compound; symmetry; method; remark; result; observed
inverse perovskite LiBaF3; -; HSE06 hybrid DFT; -; length of lattice vector a 3.998 angstrom; a = 3.995 Å
kamiokite (Fe2Mo3O8); -; r2SCAN meta-GGA; -; "length of lattice vector a 5.774 angstrom; c 9.916 angstrom"; a = 5.782, c = 10.07 Å (single crystal, 300 K, synchrotron single-crystal XRD)
PbSiO3; P2/c, #13; r2SCAN0; -; "length of lattice vector a 11.242 angstrom; b-axis lattice constant 7.033 angstrom; c 12.983 angstrom; lattice angle β 119.98 degrees"; a = 11.195, b = 7.037 Å (single crystal, single-crystal X-ray diffraction, on the paper's own axes)
ThRh3; Pm-3m, #221; r2SCAN meta-GGA; -; length of lattice vector a 4.103 angstrom; a = 4.148 Å (L1_2)
green phase BaSm2CuO5; -; r2SCANh; -; "length of lattice vector a 12.351 angstrom; b-axis lattice constant 5.746 angstrom; c 7.284 angstrom"; a = 12.405, b = 5.744, c = 7.283 Å (diffraction, on the paper's own axes)
CaAlSiN3; Cc; DFT (PBE); -; "length of lattice vector a 9.915 angstrom; b-axis lattice constant 5.690 angstrom; c 5.071 angstrom; lattice angle β 90.10 degrees"; -
Zn3In2S6; P3m1, #156; vdW-DF-cx; -; "length of lattice vector a 3.856 angstrom; c 18.194 angstrom"; a = 3.87, c = 18.9 Å (X-ray diffraction)
Cs2MgSn3Se8; P212121, #19; r2SCAN0; -; "length of lattice vector a 7.982 angstrom; b-axis lattice constant 13.213 angstrom; c 18.578 angstrom"; a = 7.905, b = 12.766, c = 18.474 Å (293 K, diffraction, on the paper's own axes)
Ag6Mo10O33; P-1, #2; RPBE; it relaxed far from the starting structure; "length of lattice vector a 7.740 angstrom; b-axis lattice constant 9.376 angstrom; c 14.081 angstrom; α 81.82 degrees; lattice angle β 88.51 degrees; γ 84.71 degrees"; -
Ni3Sn4; C2/m, #12; PBE0; -; "length of lattice vector a 12.165 angstrom; b-axis lattice constant 4.004 angstrom; c 5.216 angstrom; lattice angle β 105.05 degrees"; a = 12.214, b = 4.06, c = 5.219 Å (diffraction, on the paper's own axes)
spinel CdSc2S4; -; rVV10; -; length of lattice vector a 10.837 angstrom; a = 10.726 Å (experimental value from ICSD)
CeRhAs; Pnma; SCAN; -; "length of lattice vector a 7.595 angstrom; b-axis lattice constant 4.368 angstrom; c 7.156 angstrom"; a = 7.535, b = 4.308, c = 7.365 Å (on the paper's own axes)
Sr2Co2O5; Ima2; r2SCAN+U; -; "length of lattice vector a 16.047 angstrom; b-axis lattice constant 5.494 angstrom; c 5.382 angstrom"; a = 15.778, b = 5.574, c = 5.47 Å (diffraction, on the paper's own axes)
MnV2O4; Fd-3m, #227; r2SCANh; -; length of lattice vector a 8.490 angstrom; a = 8.52 Å (cubic spinel, 298 K)
B20 PtAl; P213; r2SCANh; -; length of lattice vector a 4.866 angstrom; a = 4.864 Å (FeSi type (B20))
matlockite-type BaClF; P4/nmm, #129; SCAN; -; "length of lattice vector a 4.392 angstrom; c 7.222 angstrom"; a = 4.38, c = 7.23 Å (E01 type, X-ray diffraction)